crystal, symmetry, case, method, remark, result, measured
gaseous CH3CH2PO2OH, -, -, ωB97M-V//ωB97X-D3(BJ), not checked against measurements, adiabatic electron affinity Eea 3.99 eV, -
"bare, unpassivated amorphous InGaZnO4", -, "Pt atom (bonded to 8 C) of intact adsorbed Pt(MeCp)Me3, adsorbate coverage of 0.86 per nm²", r2SCAN ΔSCF on r2SCAN+rVV10 geometries, "its lab check passed, but had no case like this; one small patch, and a learned potential made the glass; its calibration, in a metal, may not carry over; less sure for a transition metal in a compound", "Pt 4f7/2 binding energy (referenced to the vacuum level of the adsorbate-free surface, calibrated to one measured line) 79.70 eV", -
monoclinic hafnium oxide, P21/c, "point defect Os_Hf, net magnetization 0 μB (q = -2), 1 μB (q = -3)", DD-r2SCAN, a lower electronic state was found; one charge is never the lowest (negative U); one vibration describes it poorly; the host also self-traps holes; such values missed their lab check, emission FWHM at 0 K for hole capture in charge state -3 0.39 eV, -
β-silicon nitride, -, "H_i-P_Si pair, net magnetization 1 μB (q = -1), 0 μB (q = -2)", DD-r2SCAN + one-dimensional multiphonon theory with HSE06 coupling, "it has rearranged away from the named sites; one charge is never the lowest (negative U); such values missed their lab check badly, and real capture can be far faster", "direct multiphonon electron capture cross-section at 300 K, charge state -1 5.1e-20 cm²", -
CrB-type YGe, -, unit cell chosen so that c < a < b, DFT-r2SCAN, -, lattice parameter along the a axis 4.285 Å; b 10.728 Å; lattice constant c 3.956 Å, "a = 4.262, b = 10.694, c = 3.941 Å (powder, diffraction, on the paper's own axes)"
sinoite (disilicon dinitride oxide), -, "point defect Zn_Si, charge 0, spin 1, about C1 symmetry, nucleus: Si with 1 O at 1.61 Å and 3 N at 1.71 to 1.74 Å, 1.74 Å from the atom with the most spin", DFT-HSE06, -, net unpaired spin inside the atomic Voronoi polyhedron 0.002 electrons; net s-electron spin within the atom's projector augmented-wave sphere -0.003 electrons; local p-channel spin population (PAW-sphere projection) -0.008 electrons; d-projected spin magnetization within the atom's PAW sphere 0.006 electrons, -
gas-phase oxidative addition Ir(C2H4)Cp + HI → IrH(C2H4)CpI, -, -, ωB97X-D3(BJ), -, "Hirshfeld partial charge on the Ir atom of the first reactant 0.16 e; I–H bond length (reacting bond, second reactant) 1.61 Å; Mayer bond index for the I-H bond that reacts in the second reactant 0.99; iodine partial charge in reactant 2 (Hirshfeld scheme) -0.06 e", -
clean tungsten (110) surface, -, "reaction Hf(NMe2)4 → Hf(NMe2)3* + NMe2* (Hf(NMe2)4 = tetrakis(dimethylamido)hafnium) at a full inhibitor layer of pyrrole (bound by pyrrole → C4H4N* + ½ H2; 4.7 per nm²), less one molecule per cell,, supercell area of 1.48 nm²", optB88-vdW//r2SCAN+rVV10, not checked against measurements, "ΔE‡ relative to the separated reactants 0.75 eV; activation barrier from the adsorbed state 2.07 eV; shift of the transition-state energy by the inhibitor, inhibited less uninhibited surface, each at its best site 3.71 eV; E(adsorbed products) − E(separated reactants) 0.17 eV", -
"freestanding ZrO2 membrane with (-101) faces and 8 cation layers, derived from the monoclinic P21/c polymorph", -, "both surfaces substituted, each with 1 × (3 O → 2 N) per 35 Å²", HSE06 on r2SCAN+rVV10 geometries, this method missed its lab check; the k-mesh can miss a band edge, bulk-referenced ionization potential (average of the two surfaces) 7.60 eV, -
Si(100) (2×1) reconstructed surface with every dimer atom capped by one H, -, "reaction PCl3 → PCl2* + Cl*, supercell area of 1.18 nm²", optB88-vdW//r2SCAN+rVV10, r2SCAN+rVV10 missed its lab check on barriers, activation barrier from the adsorbed state 1.52 eV; ΔE‡ relative to the separated reactants 1.09 eV, -
the gas-phase reaction Ti(OMe)4(OH2) → Ti(OMe)4 + H2O, -, -, ωB97M-V//PBE0-D3(BJ), not checked against measurements, bond strength as the dissociation enthalpy at T = 298 K 36.0 kJ/mol; G(products) − G(reactants) at 298 K and 1 bar -10 kJ/mol; G(products) − G(reactants) at 500 K and 1 bar -39 kJ/mol; G(products) − G(reactants) at 700 K and 1 bar -66 kJ/mol, -
shorted MIM structure with cobalt-terminated CoAl(001) plates and a (001)-oriented P4mm PbTiO3 insulator, -, "abrupt interfaces, CsCl-type CoAl strained to match a single-domain, TiO2-terminated film of 17 cation planes, numbered from the film face carrying negative bound charge", r2SCAN+rVV10, not checked against measurements, cation–anion polar displacement along the film normal in cation plane 7 0.27 Å; cation–anion polar displacement along the film normal in cation plane 8 0.35 Å; cation–anion polar displacement along the film normal in cation plane 9 0.27 Å; cation–anion polar displacement along the film normal in cation plane 10 0.35 Å; cation–anion polar displacement along the film normal in cation plane 11 0.27 Å; cation–anion polar displacement along the film normal in cation plane 12 0.35 Å, -
the reaction Ni(tmeda)Cl2(g) + 2 SiH3CH3(g) → NiSi2(s) + tmeda(g) + C2H2(g) + 4 H2(g) + 2 HCl(g), -, tmeda: tetramethylethylenediamine, ωB97M(2) with measured sublimation enthalpies and rev-vdW-DF2's formation energy of the solid, the same calculation in ωB97M-V missed its lab check, reaction enthalpy ΔH at T = 298 K 3.72 eV, -
Ne + Cd system (two neutral atoms in free space), -, "lowest state found, E(AB) − E(A) − E(B)", scalar-relativistic LDA, not checked against measurements, interaction energy at a separation of 0.5 Å 948.8 eV; interaction energy at a separation of 0.6 Å 532.9 eV; interaction energy at a separation of 0.7 Å 317.1 eV; interaction energy at a separation of 0.8 Å 197.7 eV; interaction energy at a separation of 0.9 Å 127.6 eV; interaction energy at a separation of 1 Å 83.78 eV, -
wurtzite-structure AlN containing 25 at.% zinc and 25 at.% germanium relative to total cations, -, "zero pressure, one Al24Zn12Ge12N48 SQS", DFT-PBEsol, the same calculation in HSE06 missed its lab check, computed energy band gap (counting any defect levels) 1.30 eV, -
non-crystalline SiO2 with 4.1 surface OH groups per square nanometer, -, "reaction O-[C4H12NSi]* + Ru(acac)3 → O-Ru(acac)2* + [C4H12NSi]acac (Ru(acac)3 = tris(acetylacetonato)ruthenium) at a full inhibitor layer of bis(dimethylamino)dimethylsilane (bound by SiMe2(NMe2)2 + H* → SiC4H12N* + C2H7N; 2.1 per nm²), at a gas pressure of 10 Pa, in a 1.45 nm² simulation cell", transition-state theory on r2SCAN+rVV10, not checked against measurements; a higher saddle may lie on the way; crowded by its periodic images; one patch of a glass that a learned potential made; the slab has a lower form; with estimated vibrations, "base-10 logarithm of the per-site net rate in s⁻¹ at 150 °C, assuming no competing reactions -38.3; base-10 logarithm of the per-site net rate in s⁻¹ at 250 °C, assuming no competing reactions -31.9; base-10 logarithm of the per-site net rate in s⁻¹ at 350 °C, assuming no competing reactions -27.6", -
reaction Al(acac)Cl* → Al(acac)* + Cl* on Al-terminated θ-CuAl2(001), -, acac: acetylacetonate, r2SCAN+rVV10//rev-vdW-DF2, this method puts whole depositions too far uphill; the surface itself rearranges, "reaction energy E_rxn, non-interacting separate adsorbates 0.93 eV", -
4H-silicon carbide, -, "Ti_Si-C_Si pair, 4H host, C1-symmetric defect of net charge 0", RPBE at r2SCAN's lattice, "the defect has a further local mode, which wasn't calculated", average C–C bond length over 3 bonds to the defect C 1.647 Å, -
non-crystalline TiO2 with 4.1 surface OH groups per square nanometer, -, "reaction O-[C5H13O2Si]* + MoCl5 → O-MoCl4* + [C5H13O2Si]Cl at a full inhibitor layer of trimethoxy(propyl)silane (bound by Si(nPr)(OMe)3 + H* → SiC5H13O2* + CH4O; 2.0 per nm²), supercell area of 1.46 nm²", rev-vdW-DF2//r2SCAN+rVV10, not checked against measurements; one patch of a glass that a learned potential made, E(adsorbed products) − E(separated reactants) -0.97 eV; ΔE_rxn (separated reactants → separated products) -0.37 eV, -
Au-for-W substitution in amorphous W2C, -, "sample mean, one value per site", RPBE on r2SCAN geometries, not checked against measurements; a learned potential made the glass, substitution energy relative to bulk Au and bulk W 1.53 eV, -
amorphous In-Ga-Zn-O (In:Ga:Zn = 4:2:3), -, "In atom (bonded to 5 O; to 6 O without the defect; 2.51 Å from the defect) at an O vacancy holding one H (charge +1; as H on metal; the missing O was bonded to 1 In, 1 Ga and 2 Zn; nearest metals Zn at 1.8 Å, Zn at 2.1 Å, In at 2.5 Å, Ga at 2.9 Å and Zn at 3.4 Å)", HSE06 on r2SCAN geometries, "such values missed their lab check, which had only other elements; a learned potential made the glass; the sign means little, as η is near 1", ¹¹⁵In NQCC (C_Q) -177 MHz, -
aqueous cleavage of the Si-Si bond of Si(SiH3)(CH3)(OH)-SiH3 (a cluster model of silicon with carbon) by water, -, "pure water, 3 explicit water molecules added, direct reaction, no adduct formed", ωB97M-V/SMD//B3LYP-D4, this method missed its lab check; the change with temperature is unreliable, "Gibbs free energy barrier at 80 °C (largest rise from the reactants or any preceding minimum) 115.4 kJ/mol; log₁₀(k_TST/s⁻¹) per bond (pure H₂O, 80 °C) -4.2; Gibbs free energy barrier at 160 °C (largest rise from the reactants or any preceding minimum) 129.3 kJ/mol; log₁₀(k_TST/s⁻¹) per bond (pure H₂O, 160 °C) -2.6", -
B1 magnesium oxide, -, "point defect O_i, charge -1, spin 1/2, about D3d symmetry, nucleus: Mg with 6 O at 1.85 to 2.25 Å, 1.85 Å from the atom with the most spin, mean of 6 alike", DFT-HSE06, this charge is never the stable one; the isotropic part lacks core polarization, ²⁵Mg isotropic hyperfine coupling constant 3.05 MHz; anisotropic ²⁵Mg hyperfine coupling constant b (A∥ = a + 2b) -0.23 MHz, -
"hydroxylated wurtzite ZnO(0001), with 5.6 bridging OH per nm²", -, "reaction O-H* + InEt3 → O-InEt2* + C2H6 (first ligand exchange), 1.08 nm² cell", transition-state theory on rev-vdW-DF2//r2SCAN+rVV10, r2SCAN+rVV10 missed its lab check on barriers; the polar slab has an unscreened field, log10 of the rate constant in s⁻¹ from an intermediate at 100 °C 3.2; log10 of the rate constant in s⁻¹ from an intermediate at 200 °C 5.2; log10 of the rate constant in s⁻¹ from an intermediate at 300 °C 6.4; log10 of the rate constant in s⁻¹ from an intermediate at 400 °C 7.3, -